{"formula": "tetragonal Y₂Ni₂Ga₇Ge", "sg": "I4mm", "xc": "DFT (r2SCAN)", "volume [Å³/atom]": 17.3}
{"formula": "cubic Hf₃MoN₄", "sg": "Pm-3m", "case": "treated as non-magnetic", "xc": "DFT (r2SCAN)", "volume [Å³/atom]": 11.2}
{"formula": "monoclinic Na₂MgGeO₄", "sg": "P2/c", "xc": "r²SCAN+U", "volume [Å³/atom]": 10.2}
{"formula": "Sr8Cu3In4N5", "sg": "Immm", "experiment": "volume 22.43 Å³/atom (diffraction)", "xc": "DFT (r2SCAN)", "volume [Å³/atom]": 22.4}
{"formula": "ringwoodite (magnesium orthosilicate)", "experiment": "volume 9.36 Å³/atom (diffraction)", "xc": "DFT (r2SCAN)", "volume [Å³/atom]": 9.4}
{"formula": "MgCoGa", "sg": "P4122", "xc": "DFT (r2SCAN)", "volume [Å³/atom]": 14.6}
{"formula": "orthorhombic LiPbCl₃", "sg": "Cmcm", "xc": "DFT (r2SCAN)", "volume [Å³/atom]": 22.6}
{"formula": "microcline (KAlSi₃O₈)", "xc": "DFT (r2SCAN)", "volume [Å³/atom]": 14.0}
{"formula": "rhombohedral Y₂MgO", "sg": "R-3m", "xc": "DFT (PBEsol)", "volume [Å³/atom]": 20.9}
{"formula": "marcasite iron(II) disulfide", "experiment": "volume 13.61 Å³/atom (diffraction)", "xc": "DFT (r2SCAN)", "volume [Å³/atom]": 13.5}
{"formula": "hexagonal DyFe₆GaGe₅", "sg": "P-6m2", "xc": "DFT (r2SCAN)", "volume [Å³/atom]": 14.3}
{"formula": "tetragonal RbNaO", "sg": "P4/nmm", "xc": "DFT (r2SCAN)", "volume [Å³/atom]": 17.8}